{"formula": "Ru3Pd", "sg": "No. 221", "xc": "rSCAN", "remark": "doubtful: it includes the strain energy of another functional's geometry", "mixing energy relative to Pd and Ru in the Fm-3m structure [meV/atom]": 156.0}
{"formula": "orthorhombic OsB2", "sg": "No. 59", "case": "-1.2% biaxial strain parallel to (010)", "xc": "DFT (PBEsol)", "cell volume per atom [Å³/atom]": 9, "expt.": "unstrained OsB2 (Pmmn): volume = 9.18 Å³/atom (diffraction)"}
{"formula": "AlAs", "case": "+2% biaxial strain parallel to (111)", "xc": "B3LYP", "calculated bandgap energy [eV]": 2.8, "expt.": "unstrained AlAs (cubic, F-43m): band gap = 2.16 eV (indirect)"}
{"formula": "ordered CaTe0.5S0.5", "sg": "No. 123", "xc": "DFT-LDA", "conduction-band effective mass [m₀]": 0.29}
{"formula": "perovskite CsCdF3", "xc": "DFT-LDA", "calculated bandgap energy [eV]": 3.0}
{"formula": "MgCu2-type ZrZn2", "case": "-3% uniaxial strain parallel to [001]", "xc": "WC", "electronic density of states near the Fermi level (within about 0.2 eV) [states/eV per atom]": 1.203}
{"formula": "TiTaAg2", "sg": "P-6m2", "xc": "DFT-LDA", "remark": "doubtful", "average vF [10⁵ m/s]": 2.902}
{"formula": "defect chalcopyrite ZnGa2Te4", "xc": "DFT (PBEsol)", "c44 [GPa]": 29.07, "largest normal-mode wavenumber at the simulation cell's Brillouin-zone center [cm^-1]": 213.9, "Poisson's ratio νH in the Hill approximation": 0.243, "longitudinal sound velocity vl (polycrystalline) [km/s]": 3.329, "transverse acoustic velocity vT in polycrystalline form [km/s]": 1.939, "Debye temperature from elastic wave velocities [K]": 207.1}
{"formula": "zinc-blende AlP", "sg": "No. 216", "case": "-0.8% biaxial strain parallel to (110)", "xc": "WC", "strain-induced change in total energy [meV/atom]": 1.478, "mean biaxial stress (tension positive) [GPa]": -1.406}
{"formula": "β-Li3Sb", "case": "-1.6% biaxial strain parallel to (001)", "xc": "DFT (PBEsol)", "conduction-band effective mass [m₀]": 0.37}
{"formula": "Al3P2N", "sg": "No. 156", "xc": "DFT (PBEsol)", "cell volume per atom [Å³/atom]": 17}
{"formula": "TiHfCN", "sg": "No. 156", "xc": "DFT (PBE)", "cell volume per atom [Å³/atom]": 11}
{"formula": "rock-salt BaSe", "sg": "No. 225", "case": "at a pressure of 6 GPa", "xc": "GLLB-SC", "conduction-band effective mass [m₀]": 0.39}
{"formula": "AlCu", "sg": "No. 187", "xc": "DFT (r2SCAN)", "electronic density of states near the Fermi level (within about 0.2 eV) [states/eV per atom]": 0.210, "average vF [10⁵ m/s]": 8.676, "Drude plasma energy ħω_p averaged over directions [eV]": 6.089, "ħω_p,ab [eV]": 6.005, "free-carrier plasma energy in the c direction [eV]": 6.252, "ρ × λ (directional average) [10⁻¹⁶ Ω m²]": 13.71}
{"formula": "TaIrCu2", "sg": "No. 123", "xc": "PET-OMAD-S (machine-learned potential)", "c44 [GPa]": 89.42, "Poisson's ratio νH in the Hill approximation": 0.360, "longitudinal sound velocity vl (polycrystalline) [km/s]": 4.618, "transverse acoustic velocity vT in polycrystalline form [km/s]": 2.158, "Debye temperature from elastic wave velocities [K]": 302.4}
{"formula": "δ′-NbN", "sg": "P63/mmc", "case": "at 12 GPa", "xc": "DFT (PBEsol)", "ab-plane ρ × λ [10⁻¹⁶ Ω m²]": 23.25, "c-axis resistivity scaling figure of merit (ρ0λ) [10⁻¹⁶ Ω m²]": 15.63}